First-principles data

| Crystal | Symmetry | Method | Remark | Highest phonon wavenumber at q = 0 (without LO–TO splitting) [1/cm] | expt. |
|---|---|---|---|---|---|
| HfO₄Zr | P2₁/c | DFT (PBEsol) | without LO-TO splitting | 778 | - |
| wurtzite indium arsenide | - | DFT-LDA | without LO-TO splitting | 216 | InAs (P63mc): highest zone-centre phonon 217.2 cm⁻¹ (nanostructure, 78 K, Raman scattering) |